Simulation summary

When the (010) surface of GaAlAsSb in Pmm2 (6.3 Å film) is calculated with HSE, the calculated band gap Eg is 0.45 eV.
We ran HISS+SOC on YAgS₂ in C2/m and found that its calculated band gap Eg is 3.53 eV.
When Al₄Se₃S₂ in C2/m is calculated with HSE, the calculated band gap Eg is 0.00 eV.
We ran HSE on a (100) surface slab of Au₄Ag₅In (ca. 7 Å thick, in the ordered crystal's own setting, outermost Ag sites occupied by Pt) and found that its calculated band gap Eg is 0.00 eV.
We ran HSE03 on a (110)-oriented surface of Mg₃IrAu₂ in P4/mmm (6.6 Å thick film) and found that its calculated band gap Eg is 0.00 eV.
We ran r²SCAN on the (11-20) surface of BaIrNiCu in R3m (4.2 Å film) and found that its calculated band gap Eg is 0.00 eV.
When the (010) surface of Ti4CoAl3 in Cm (7.5 Å film) is calculated with DFT-LDA, the calculated band gap Eg is 0.00 eV.
We ran HSE on Hf₆MnZn₅ in Immm and found that its calculated band gap Eg is 0.00 eV.
When a (101̄0)-oriented surface of rubidium nickel tribromide (RbNiBr₃) in P6₃/mmc (12.5 Å thick film) is calculated with HISS (remark: not the ground state), the calculated band gap Eg is 4.13 eV.
We ran r2SCAN+rVV10 on the (001) surface of alpha-cristobalite SiO2 in P41212 (5.3 Å film) and found that its calculated band gap Eg is 4.08 eV. As measured, bulk SiO2 (amorphous, fused silica) has a band gap of 9.0 eV (298 K).
When the (001) surface of YRuO3 in Pnma (7.7 Å film) is calculated with HSE (remark: doubtful), the calculated band gap Eg is 0.79 eV. Measurements on bulk YRuO3 (Pnma) find a band gap of 0.07 eV (temperature dependence of resistivity).
We ran HSEsol on a 2D form of Bi₂SSeI₂ in Pm (3L) and found that its calculated band gap Eg is 1.85 eV.
We ran HSE12s on ordered Cu₂GeSe₂.₅S₀.₅ in P1 and found that its calculated band gap Eg is 0.97 eV.
When Sc₄Co₅RhSn₄ in Pm is calculated with r²SCAN, the calculated band gap Eg is 0.00 eV.
We ran r2SCAN+rVV10 on a (101̄0)-oriented surface of NiAs-type cobaltous sulfide in P6₃/mmc (5.7 Å thick film) and found that its calculated band gap Eg is 0.00 eV.
We ran HSE on Cd₅HgTe₆ in P31m and found that its calculated band gap Eg is 1.26 eV.